First-principles data

Task: estimate the PET-OMAD-S (machine-learned potential) result for Mg2 O4 Zr1 (C2/m, no. 12).
Answer: lowest optical phonon at the zone centre (negative if imaginary) 147.5 cm⁻¹, mean lattice thermal conductivity at 300 K 11.92 W/(m K) and mean lattice thermal conductivity at 300 K with a single isotope of each element 12.06 W/(m K)

Task: estimate the hybrid DFT (HSE06) result for Cd4ZnHgSe6 (Cm).
Answer: formation energy -0.70 eV/atom

Q: What does AM05 give for Co3 In2 W1 (P4/mmm, no. 123)?
A: The volume is 13.8 Å³/atom.

Q: What does DFT-PBEsol give for Pt1 S1 Si1 (Pca2₁, no. 29)?
A: The static dielectric constant is 19.5.

Task: estimate the r2SCAN+SOC result for N7 Sc6 Y1 (I4/mmm, no. 139).
Answer: volume 11.9 Å³/atom

Task: estimate the DFT-PBEsol result for SrPbF6 (Fm-3m) (on the lattice of SrThF6).
Answer: static dielectric constant 6.2

Task: estimate the DFT-PBEsol result for CsNbO3 (R3m).
Answer: volume 14.8 Å³/atom
In experiments on CsNbO3 (P21/c), the volume is 18.67 Å³/atom (diffraction).

Task: estimate the rVV10 result for Mn1 S4 Sn1 (P2/m, no. 10) (under +3% shear between [010] and [001]).
Answer: density of states within about 0.2 eV of the Fermi level 0.174 states/eV per atom, spin polarisation near the Fermi level -17.23 %, largest spin moment on one atom 2.836 μB, energy relative to the unstrained cell 2.644 meV/atom and shear stress 1.368 GPa